| formula | symmetry | system | theory | remark | calculated bandgap energy [eV] | measured |
|---|---|---|---|---|---|---|
| InGa$_{5}$BAs$_{7}$ | R3m | uniaxially strained by -1.5% along [0001] | HISS | - | 0.4 | - |
| hexagonal BaBr2 | P-62m | - | DFT-HSE06 | - | 5.0 | - |
| GaAl3P2Sb2 | P-4m2 | - | RS-DDH | - | 1.4 | - |
| BaSO$_{3}$ | P2$_{1}$/m | with the lattice vectors of BaSeO$_{3}$ | DD-r²SCANH | - | 7.6 | - |
| wurtz-stannite Cu$_{2}$CdSiSe$_{4}$ | - | uniaxially strained by +1% along [010] | DFT-HSE06 | - | 1.6 | - |
| MgY2Zn | P4/mmm | - | DFT-PBEsol | - | 0.0 | - |
| Y$_{2}$CS | R-3m | - | vdW-DF3-opt1 | - | 0.0 | - |
| VCu | Cmmm | on the lattice of VIr | BEEF-vdW | - | 0.0 | - |
| 2H-MoTe$_{2}$ | P6$_{3}$/mmc | - | rev-vdW-DF2 | - | 0.8 | band gap = 0.88 eV (2H, 300 K, infrared measurement at ambient conditions) |
| ordered Mg$_{0.2}$Hg$_{0.8}$Se$_{0.2}$Te$_{0.8}$ | Imm2 | at a pressure of 1 GPa | DFT (LDA) | - | 0.0 | - |
| CdGeP$_{2}$ chalcopyrite | - | - | PBE0 | - | 2.3 | band gap = 1.8 eV (chalcopyrite, 298 K) |
| Sc2CuAgSe4 | Cm | - | DFT-HSE06 | - | 1.9 | - |
| ordered Ga$_{0.5}$Al$_{0.5}$N | Pmmn | (100) biaxial strain, ε = -1% | DFT (LDA) | - | 2.2 | - |
| LiCu$_{6}$Ge | P-6m2 | - | DFT-HSE06 | - | 0.0 | - |
| VGaO$_{3}$ | R-3 | - | PBEsol+DMFT | - | 0.9 | - |
| MgHf$_{4}$InC$_{2}$ | P-6m2 | - | SCAN+rVV10 | - | 0.0 | - |
| Rb$_{3}$Sc$_{3}$Te$_{4}$Se$_{2}$ | C2/m | - | r²SCAN+D3(BJ)-ATM | - | 1.3 | - |
| ordered In$_{0.8}$Ga$_{0.2}$As$_{0.2}$Sb$_{0.8}$ | R3m | at a pressure of 4.5 GPa | HISS | doubtful | 0.5 | - |
| Y$_{10}$PN | P2/m | (001) biaxial strain, ε = +1% | DFT-HSE06 | - | 0.0 | - |
| TiSi4C5 | I-4 | +1.2% biaxial strain in the (001) plane | DFT-PBEsol | - | 1.8 | - |
| delafossite CuGaO2 | R-3m | at 10 GPa | r²SCANh | - | 2.4 | CuGaO2 (R-3m) at ambient pressure: band gap = 2.55 eV (powder, optical absorption) |
| SnFBr | C2/m | at 2 GPa | DD-PBE0 | - | 3.0 | - |
| Re$_{2}$MoS$_{4}$SeTe | Cm | - | TASK | - | 0.4 | - |
| Bi$_{4}$Sb$_{2}$S$_{3}$ | P-3m1 | (0001) biaxial strain, ε = +0.75% | DD-r²SCANH | - | 0.7 | - |
| CrSi$_{2}$ | Fddd | (001) biaxial strain, ε = +2% | DFT-HSE06 | - | 0.8 | unstrained CrSi2 (C40 hexagonal, P6222): band gap = 0.35 eV (indirect) |
| BaCaH2O2At2 | Cm | - | DSH | - | 4.8 | - |
| SnBi4S7 | P-3m1 | +2.4% uniaxial strain along [11-20] | DFT-HSE06 | - | 1.0 | - |
| ScBiSe3 | P21/m | - | DD-r²SCANH | - | 1.7 | - |
| B$_{3}$PAsSb | P3m1 | at a pressure of 2 GPa | sX-LDA | - | 0.7 | - |
| LaAuO2 | R-3m | at 8 GPa | DFT-r2SCAN | - | 2.8 | - |
| TaPt | P4/nmm | - | HSE12s | - | 0.0 | TaPt (phase not stated): band gap = 0 eV (a metal, no gap) |
| Sr2MnSnO6 | I4/m | - | DFT-r2SCAN | - | 1.3 | - |